DFT results

## Au3In [Fm-3m, no. 225]
PET-OMat-S (machine-learned potential) results
volume: 18.9 Å³/atom
experiment: Au3In (Pmmn): volume = 17.98 Å³/atom (diffraction)

## rock-salt KCl [Fm-3m], -2.4% biaxial strain in the (001) plane
PBE results
volume: 31.2 Å³/atom
experiment: unstrained KCl (Fm-3m): volume = 30.94 Å³/atom (diffraction)

## Ni11Ge2Te4 [P4mm, no. 99], under 4 GPa pressure
rVV10 results
volume: 15.2 Å³/atom

## NaAuO [Cmme]
MACE-MPA-0 (machine-learned potential) results
volume: 19.3 Å³/atom